Computed values

compound	space group	system	measured	theory	remark	result
IF$_3$ (iodine trifluoride)	Cmc2$_1$	-	-	GW (G0W0 from PBE)	-	computed lowest direct bandgap 4.878 eV
BN (boron nitride)	-	isolated sheet	-	DFT (LDA)	-	lowest zone-center optical phonon frequency (negative if imaginary) 824.1 cm^-1
In2AlGaO6	Cm	-0.8% biaxial strain in the (001) plane	-	DFT-PBEsol	-	volume per atom 11 Å3/atom
Ti$_2$CN	P4/mmm	at 4 GPa	-	GFN1-xTB (tight binding)	-	volume per atom 9 Å3/atom
Mg2Sc2AlGaO8	Pm	+1.6% uniaxial strain along [100]	-	DFT (LDA)	-	computed electronic band gap 3.8 eV
tetragonal sodium niobate	P4/mbm	-	NaNbO3 (Pbcm): smallest direct gap 4.45 eV (295 K, spectroscopic ellipsometry)	HSE06@PBE	-	computed lowest direct bandgap 3.933 eV
Ir5PdGe2Si	Amm2	at 3 GPa	-	DFT-PBEsol	-	a-axis lattice constant 3.698 Å; b 11.07 Å; cell parameter along the c axis 6.265 Å; mass per unit volume 16.07 g/cm3; mean nearest-neighbor separation 2.423 Å; d$_{avg}$ (Ir site to first-shell neighbours) 2.646 Å
Ga$_2$InSbAs$_2$	P3m1	-	-	DFT-PBE	-	formation energy -0.2 eV per atom
Au$_4$Cr	I4/m	-	-	DFT-r2SCAN	-	net spin moment 0.8 μB/atom
ordered Mg$_{0.5}$Zn$_{0.5}$	P-6m2	-	-	PBE+D4	-	D(E) averaged from about 0.2 eV below to about 0.2 eV above E$_F$ 0.314 states/eV per atom; mean Fermi velocity ⟨v$_F$⟩ 10.76 10⁵ m/s
Al$_5$NiTi$_2$	P2	-	-	DFT-r2SCAN	-	volume per atom 15 Å3/atom
antiperovskite Cr3GaN	Pm-3m	-	-	DFT (LDA)	-	D(E) averaged from about 0.2 eV below to about 0.2 eV above E$_F$ 1.007 states/eV per atom
Tl$_2$Te$_5$	I4/m	-	-	DFT-PBEsol	-	Hill shear modulus 8.39 GPa; VRH-averaged elastic modulus E 21.99 GPa; second-order elastic constant C$_{11}$ 38.60 GPa; second-order elastic constant C$_{12}$ 6.03 GPa; second-order elastic constant C$_{13}$ 10.27 GPa; second-order elastic constant C$_{33}$ 44.41 GPa
Al$_2$GaInN$_4$	I-4	at 10 GPa	-	DFT-PBEsol	-	static dielectric constant ε$_0$ 9
thortveitite-type magnesium pyroarsenate	C2/m	+2% uniaxial strain along [100], other dimensions held	-	DFT-r2SCAN	doubtful	m$_h$* (harmonic average over directions) 2.645 m_0
ordered Cd$_{0.2}$Zn$_{0.8}$S	R3m	-	-	DFT-PBEsol	-	formation energy -0.8 eV per atom
CoRh$_4$Fe$_5$	P4/m	-	-	MACE-MPA-0 (machine-learned potential)	-	formation energy 0.0 eV per atom
B1 yttrium nitride	-	-	volume 14.65 Å³/atom (diffraction)	DFT-r2SCAN	-	volume per atom 15 Å3/atom
Co$_2$Rh$_3$LiO$_8$	R3m	-	-	PBE+U	-	a-axis lattice constant 6.036 Å; cell parameter along the c axis 14.41 Å
Sn3PbS2Se2	-	sheet, +4.5% biaxial strain in its plane	-	DFT-HSE06	-	computed lowest direct bandgap 1.958 eV
Ga3Al2As2Sb3	Imm2	-	-	PET-MAD-S 1.6+D3(BJ) (machine-learned potential)	-	Hill shear modulus 33.64 GPa; VRH-averaged elastic modulus E 84.45 GPa; isotropic Poisson ratio (VRH) 0.255; hardness (Vickers, empirical estimate) 5.080 GPa; aggregate compressional wave velocity V$_P$ 4.546 km s⁻¹; polycrystalline shear wave velocity 2.606 km s⁻¹
BaPbNb2O6	P4/mmm	-	-	DFT-PBEsol	-	volume per atom 13 Å3/atom
Cu2In5	I4/mmm	at 8 GPa	-	DFT-r2SCAN	-	D(E) averaged from about 0.2 eV below to about 0.2 eV above E$_F$ 0.378 states/eV per atom
β-gallium selenide	P6$_3$/mmc	-2.25% biaxial strain in the (0001) plane	unstrained GaSe (hexagonal layered (beta), P63/mmc): highest zone-centre phonon 306.4 cm⁻¹ (single crystal, Raman scattering)	PET-MAD-S 1.6+D3(BJ) (machine-learned potential)	without LO-TO splitting	ω$_{max}$(Γ) 315 cm^-1
ordered Sc$_{0.6}$In$_{0.4}$N	I4/mmm	+1% biaxial strain in the (001) plane	-	PET-MAD-S 1.6 (machine-learned potential)	without LO-TO splitting	ω$_{max}$(Γ) 631 cm^-1
TiO$_2$ (titanium dioxide)	P3$_1$21	-	TiO2 (tetragonal): band gap 3.05 eV	DFT-r2SCAN	-	computed electronic band gap 3.9 eV
FeBi$_2$ScO$_6$	R3	+1% biaxial strain in the (0001) plane	-	SevenNet-l3i5 (machine-learned potential)	-	volume per atom 14 Å3/atom
TiTaN$_2$	Amm2	-	-	DFT-PBEsol	-	formation energy -1.5 eV per atom
Li4SrSe2I2	P4/mmm	-	-	MACE-MPA-0 (machine-learned potential)	-	volume per atom 29 Å3/atom
HfSiO$_4$ (hafnium silicate)	Cmmm	-	HfSiO4 (I41/amd): formation enthalpy -2050 kJ/mol, or -3.542 eV/atom (powder, 298 K, drop solution calorimetry)	RPBE	doubtful: it includes the strain energy of another functional's geometry	formation energy -2.6 eV per atom
SnGeSi$_2$O$_8$	C2	+2% biaxial strain in the (010) plane, other dimensions held	-	DFT-PBE	-	computed electronic band gap 3.3 eV
TiRh	R-3m	-	TiRh (P4/mmm): volume 14.95 Å³/atom (diffraction)	LAK	-	volume per atom 16 Å3/atom